Computed values

- TbRu2GeC (space group Cmcm): PBEsol mean density of states in a window of roughly ±0.2 eV centred on EF 1.909 states/eV per atom, spin polarization P close to the Fermi level -73.44 %, highest spin magnetic moment among all atomic sites 5.875 Bohr magnetons
- Ca2In3Cu2 (space group C2/m): PBEsol mean density of states in a window of roughly ±0.2 eV centred on EF 0.458 states/eV per atom
- Ti3MoCu2 (space group P-3m1): r2SCAN mean density of states in a window of roughly ±0.2 eV centred on EF 1.066 states/eV per atom
- Ti2Mg3Al3 (space group Pmmm): r2SCAN mean density of states in a window of roughly ±0.2 eV centred on EF 0.451 states/eV per atom
- LaPdCuCd (space group R3m): r2SCAN mean density of states in a window of roughly ±0.2 eV centred on EF 0.528 states/eV per atom, average electron speed at the Fermi level 5.314 10⁵ m/s
- Fe2CoCuB4 (space group Imm2), uniaxial [100] strain of -1.6%: PBEsol mean density of states in a window of roughly ±0.2 eV centred on EF 0.529 states/eV per atom, spin polarization P close to the Fermi level -39.11 %, highest spin magnetic moment among all atomic sites 0.845 Bohr magnetons, energy relative to the unstrained structure 1.721 meV/atom, longitudinal stress in uniaxial tension (+) or compression (−) -4.120 GPa
- CuAu-type NiPt, biaxially strained by +2.4% in the (100) plane, cell otherwise fixed: r2SCAN mean density of states in a window of roughly ±0.2 eV centred on EF 1.043 states/eV per atom, average electron speed at the Fermi level 3.944 10⁵ m/s, spin polarization P close to the Fermi level -64.80 %, highest spin magnetic moment among all atomic sites 0.987 Bohr magnetons, energy relative to the unstrained structure 22.97 meV/atom, avg. in-plane stress (+ = tension) 10.95 GPa [experiment: unstrained Ni0.5Pt0.5 (alloy, Fm-3m): ordered moment 0.28 μB (for Ni, magnetic diffuse neutron scattering)]
- LaMn2GeSi (space group I4mm): AM05 mean density of states in a window of roughly ±0.2 eV centred on EF 0.634 states/eV per atom, spin polarization P close to the Fermi level -10.90 %, highest spin magnetic moment among all atomic sites 1.829 Bohr magnetons
- CsNaCd2Sb2 (space group P-3m1), uniaxial [1-100] strain of -1.5%: OFR2 mean density of states in a window of roughly ±0.2 eV centred on EF 0.050 states/eV per atom
- ScPt3Ge (space group P4mm): r2SCAN mean density of states in a window of roughly ±0.2 eV centred on EF 0.360 states/eV per atom, shear modulus (VRH average) 47.58 GPa, Hill Young's modulus EH 128.1 GPa, stiffness matrix element C11 204.1 GPa, stiffness matrix element C12 114.6 GPa, stiffness matrix element C13 95.37 GPa
- half-Heusler LiInSn (space group F-43m): r2SCAN mean density of states in a window of roughly ±0.2 eV centred on EF 0.028 states/eV per atom, shear modulus (VRH average) 27.51 GPa, Hill Young's modulus EH 67.29 GPa, stiffness matrix element C11 68.64 GPa, stiffness matrix element C12 26.39 GPa, stiffness matrix element C44 32.83 GPa
- Ce2AsCl2I (space group P4mm), uniaxial [001] strain of +3%: optB86b-vdW mean density of states in a window of roughly ±0.2 eV centred on EF 2.407 states/eV per atom, spin polarization P close to the Fermi level 96.17 %, highest spin magnetic moment among all atomic sites 1.023 Bohr magnetons
- Sc2TiInO6 (space group R3), at the lattice parameters of Sc2TiBiO6: r2SCAN mean density of states in a window of roughly ±0.2 eV centred on EF 0.450 states/eV per atom
- HfGe2 (hafnium digermanide) (space group P6/mmm): r2SCAN mean density of states in a window of roughly ±0.2 eV centred on EF 0.486 states/eV per atom, average electron speed at the Fermi level 7.686 10⁵ m/s, structural energy difference relative to the Cmcm form 588.6 meV/atom
- FeCo2Ge (space group P4/mmm), +1.6% (001) biaxial strain: vdW-DF mean density of states in a window of roughly ±0.2 eV centred on EF 0.670 states/eV per atom, average electron speed at the Fermi level 2.821 10⁵ m/s, spin polarization P close to the Fermi level -45.09 %, highest spin magnetic moment among all atomic sites 2.725 Bohr magnetons
- Nb7Ru (space group Im-3m), uniaxial [001] strain of +1.5%: vdW-DF2 mean density of states in a window of roughly ±0.2 eV centred on EF 1.059 states/eV per atom
- Lu3Co2Zn (space group P4/mmm): PBEsol mean density of states in a window of roughly ±0.2 eV centred on EF 0.567 states/eV per atom, spin polarization P close to the Fermi level 9.55 %, shear modulus (VRH average) 52.30 GPa, Hill Young's modulus EH 132.5 GPa, stiffness matrix element C11 177.2 GPa, stiffness matrix element C12 51.27 GPa
- La2Ru2Al2C (space group C2/m): PBEsol mean density of states in a window of roughly ±0.2 eV centred on EF 0.601 states/eV per atom
- GaBiS4 (space group Cmmm): SCAN+rVV10 mean density of states in a window of roughly ±0.2 eV centred on EF 0.591 states/eV per atom
- Sc2Rh4ZnGe (space group R-3m): r2SCAN mean density of states in a window of roughly ±0.2 eV centred on EF 0.139 states/eV per atom, shear modulus (VRH average) 83.73 GPa, Hill Young's modulus EH 217.5 GPa, stiffness matrix element C11 294.1 GPa, stiffness matrix element C12 124.8 GPa, stiffness matrix element C13 120.2 GPa
- ZnAg3 (space group Pm-3m): vdW-DF-cx mean density of states in a window of roughly ±0.2 eV centred on EF 0.258 states/eV per atom, average electron speed at the Fermi level 12.25 10⁵ m/s, shear modulus (VRH average) 35.16 GPa, Hill Young's modulus EH 95.70 GPa, stiffness matrix element C11 134.5 GPa, stiffness matrix element C12 104.6 GPa
- V6InSn (space group Pm-3): PBEsol mean density of states in a window of roughly ±0.2 eV centred on EF 1.811 states/eV per atom
- YbFe2O4 (space group R-3m): rev-vdW-DF2 (remark: 4f moments left out) mean density of states in a window of roughly ±0.2 eV centred on EF 0.689 states/eV per atom, spin polarization P close to the Fermi level -54.21 %, highest spin magnetic moment among all atomic sites 3.359 Bohr magnetons
- LiYbSi (space group P-6m2): PBEsol mean density of states in a window of roughly ±0.2 eV centred on EF 0.562 states/eV per atom
- MgLa2 (space group I4/mmm), at 6 GPa: BEEF-vdW mean density of states in a window of roughly ±0.2 eV centred on EF 1.108 states/eV per atom, average electron speed at the Fermi level 3.617 10⁵ m/s
- Sc2TiPd (space group P4/mmm): LDA mean density of states in a window of roughly ±0.2 eV centred on EF 1.142 states/eV per atom, average electron speed at the Fermi level 2.668 10⁵ m/s
- Fe3Sn (space group P63/mmc), +1% uniaxial strain along [1-100], other dimensions held: r2SCAN mean density of states in a window of roughly ±0.2 eV centred on EF 0.532 states/eV per atom, spin polarization P close to the Fermi level -30.67 %, highest spin magnetic moment among all atomic sites 2.630 Bohr magnetons [experiment: unstrained Fe3Sn (D0_19, P63/mmc): ordered moment 2.27 μB (for Fe, 77 K)]
- NbSnPtTe6 (space group R3), +2% biaxial strain in the (0001) plane: rVV10 mean density of states in a window of roughly ±0.2 eV centred on EF 0.494 states/eV per atom, energy relative to the unstrained structure 5.368 meV/atom, avg. in-plane stress (+ = tension) 1.395 GPa
- WAs (space group I41md), at the lattice parameters of WP: PBEsol mean density of states in a window of roughly ±0.2 eV centred on EF 0.539 states/eV per atom, average electron speed at the Fermi level 4.706 10⁵ m/s
- RuIr3 (space group Pm-3m): HSE06 mean density of states in a window of roughly ±0.2 eV centred on EF 0.626 states/eV per atom, average electron speed at the Fermi level 8.987 10⁵ m/s
- Pb2Ge3C (space group P3m1), at the lattice parameters of Sn2Ge3C: mBEEF mean density of states in a window of roughly ±0.2 eV centred on EF 0.155 states/eV per atom
- TiSe2 (titanium(IV) selenide) (space group R-3m), at 8 GPa: LDA mean density of states in a window of roughly ±0.2 eV centred on EF 0.353 states/eV per atom, average electron speed at the Fermi level 5.072 10⁵ m/s